* Mg3ZnS3Te (space group R3m): hybrid DFT (HSE06) calculated direct gap E_g,dir 2.762 eV
* MgGeO3 (magnesium metagermanate) (space group C2/m): hybrid DFT (HSE06) calculated direct gap E_g,dir 4.813 eV [expt.: MgGeO3 (Pbca): optical gap = 5.68 eV (polycrystal, 295 K, diffuse reflectance)]
* CoAlO3 (space group R-3): r2SCAN+rVV10 calculated direct gap E_g,dir 2.166 eV
* KGaSe2 (space group C2/c): DFT (PBEsol) calculated direct gap E_g,dir 2.352 eV
* CaO2 (space group Pna21), -3% biaxial strain in the (001) plane, other dimensions held: DSH calculated direct gap E_g,dir 8.373 eV
* BaSeSO6 (space group R3), ε_biax = -0.8% in the (0001) plane: HSE12s calculated direct gap E_g,dir 5.785 eV
* Al2O3 (aluminum(III) oxide) (space group C2/m): PBE0 calculated direct gap E_g,dir 7.282 eV [expt.: Al2O3 (sapphire, R-3c): band gap = 8.86 eV (perpendicular orientation)]
* ScGaN2 (space group P2/m): MGGAC calculated direct gap E_g,dir 1.956 eV
* IBr3 (space group P-1), at 2 GPa: DD-RSH-CAM calculated direct gap E_g,dir 2.211 eV
* strontium pyroantimonate weberite: hybrid DFT (HSE06) calculated direct gap E_g,dir 3.641 eV
* Ag2Ga2S3Te (space group C2), ε_biax = +0.75% in the (010) plane: hybrid DFT (HSE06) calculated direct gap E_g,dir 1.890 eV, strain energy 0.517 meV atom⁻¹, average in-plane stress (tensile positive) 0.457 GPa
* La2Zn2PSbO2 (space group P4mm), +3% strain along the [100] axis, no transverse cell relaxation: hybrid DFT (HSE06) calculated direct gap E_g,dir 0.623 eV